Calculated properties

LiInO₂ (lithium indium oxide) [P4₁2₁2] / GGA-PBEsol / volume 13 Å³ per atom
WSSe [P-3m1] / PBE+D3(BJ) / volume 19 Å³ per atom
ZrGeO₄ [P-4m2], at 6 GPa / MACE-MPA-0 (machine-learned potential) / volume 11 Å³ per atom; vs experiment: ZrGeO4 (I41/a) at ambient pressure: volume = 10.41 Å³/atom (diffraction)
SnGeS₄ [Cmmm] / r²SCAN / volume 22 Å³ per atom